First-principles data

| crystal | space group | system | theory | remark | highest Γ-point phonon frequency [1/cm] | lab value |
|---|---|---|---|---|---|---|
| SnTi2 | I4/mmm | in the unit cell of Hf2Sn | HISS | without LO-TO splitting | 214 | - |
| Pb4Si3C | P3m1 | - | DFT-HSE06 | without LO-TO splitting | 494 | - |
| HfSiCSn | R3m | in the unit cell of GeSiCSn | PET-OMat-S (machine-learned potential) | without LO-TO splitting | 737 | - |
| RhZnScO4 | Imma | ε_biax = +1.5% in the (100) plane | DFT-PBEsol | without LO-TO splitting | 627 | - |
| LaScRh | P4/nmm | - | PET-MAD-S 1.6 (machine-learned potential) | doubtful: it relaxed to a cell whose proportions differ from the given one's by over 8%; without LO-TO splitting | 236 | - |
| AlB3P2Sb2 | Cmm2 | - | DFT-HSE06 | without LO-TO splitting | 653 | - |
| SrAg2PbS4 | I222 | on the lattice of SrAg2GeS4 | PET-OMat-S (machine-learned potential) | without LO-TO splitting | 319 | - |
| Re2WS5Te | P3m1 | in the unit cell of WTa2S5Te | rVV10 | without LO-TO splitting | 389 | - |
| delafossite AgAlO2 | R-3m | +2.4% biaxial strain in the (10-10) plane, other dimensions held | DFT-PBEsol | without LO-TO splitting | 641 | unstrained AgAlO2 (3-layer polytype, R-3m): highest zone-centre phonon 711 cm⁻¹ (powder, Raman) |
| GaAg3Ca | I4mm | in the unit cell of BaAg3Ga | DFT-r2SCAN | without LO-TO splitting | 159 | - |
| Ba2ScO3Cl | P4/nmm | - | MACE-MPA-0 (machine-learned potential) | without LO-TO splitting | 598 | - |
| ZnMg2Ba | R3m | - | DFT-PBEsol | without LO-TO splitting | 256 | - |
| LaPtSi | I41md | - | DFT-r2SCAN | without LO-TO splitting | 321 | - |
| Ba2Bi2O5 | P4/mmm | - | DFT-PBEsol | without LO-TO splitting | 572 | - |
| Ta3Ga | Pmmn | - | PET-OMAD-S (machine-learned potential) | without LO-TO splitting | 214 | - |
| NiPtRuW | I-4m2 | - | PET-OMat-S (machine-learned potential) | without LO-TO splitting | 211 | - |